DFT results

Formula  Space group  System  experimental value  Method  Remark  Result
Rb2AgMnF6  Fm-3m  -1.6% uniaxial strain along [111]  -  DFT-PBEsol  -  density of states within about 0.2 eV of the Fermi level 0.212 states/eV per atom; spin polarisation near the Fermi level 100 %; largest spin moment on one atom 3.333 μB; energy relative to the unstrained cell 0.557 meV/atom; uniaxial stress, positive in tension -0.683 GPa
orthorhombic Dy₃Co₆In₅  #71  -  -  DFT-PBE  -  volume 19 Å³/atom
tetragonal BaZnAsF  #129  uniaxial [100] strain of -2.4%  unstrained BaZnAsF (tetragonal ZrCuSiAs-type, P4/nmm): a = 4.238, c = 9.528 Å (300 K, powder XRD)  DFT-r2SCAN  -  lattice constant c 9.665 Å; density 5.813 g/cm³; mean distance to the nearest neighbour 2.582 Å; shortest distance from F to its first shell of neighbours 2.617 Å; longest distance from F to its first shell of neighbours 2.635 Å; mean transverse strain 0.649 %
hexagonal CdHf₅  #189  -  -  rSCAN  -  calculated band gap 0.0 eV
tetragonal TiWO₄  #119  under biaxial strain of -2.25% in the (001) plane  -  DFT (LDA)  -  calculated band gap 0.0 eV
orthorhombic ordered Mg₀.₅Zn₀.₅O  #26  uniaxial [100] strain of +3%  -  PET-MAD-S 1.6 (machine-learned potential)  -  volume 12 Å³/atom
KLaHf2O6  P4/mmm  at 1.5 GPa  -  PW91  -  volume 14 Å³/atom
Sn2SSe  P4/nmm  on the lattice of Pb2SSe  -  r2SCAN+rVV10  doubtful: a control may not isolate what it is meant to, or may not be quite as described  calculated band gap 0.5 eV
hexagonal RuPBr  #187  at p = 1 GPa  -  rVV10  -  density of states within about 0.2 eV of the Fermi level 0.606 states/eV per atom; spin polarisation near the Fermi level 12.05 %; largest spin moment on one atom 2.758 μB
tetragonal ordered Ba₀.₅Sr₀.₅TiO₃  #123  uniaxial [001] strain of -1%  -  r2SCAN+D3(BJ)  -  energy relative to the unstrained cell 1.133 meV/atom; uniaxial stress, positive in tension -3.006 GPa
MoSe2  -  sheet  -  DFT-HSE06  -  calculated band gap 2.1 eV
tetragonal ordered Mn₃Si₀.₅Ge₀.₅C  #123  -  -  DFT-PBE  -  density of states within about 0.2 eV of the Fermi level 0.651 states/eV per atom; spin polarisation near the Fermi level -36.20 %; largest spin moment on one atom 0.986 μB
orthorhombic BaCeNCl₃  #46  under biaxial strain of +3.6% in the (001) plane  -  DFT-PBE  -  longest distance from N to its first shell of neighbours 2.099 Å; strain normal to the (001) plane 0.085 %
Cd2SeTe  P-4m2  -0.8% biaxial strain in the (001) plane  -  PBE+SOC  -  volume 32 Å³/atom
SrCuSb  P63/mmc  +3% biaxial strain in the (0001) plane, other dimensions held  -  DFT-PBEsol  -  density of states within about 0.2 eV of the Fermi level 0.042 states/eV per atom; energy relative to the unstrained cell 20.65 meV/atom
beta-tin-type indium antimonide  -  -  InSb (F-43m): bulk modulus = 46.6 GPa (300 K, from measured elastic constants)  PET-OMat-S (machine-learned potential)  -  bulk modulus 50 GPa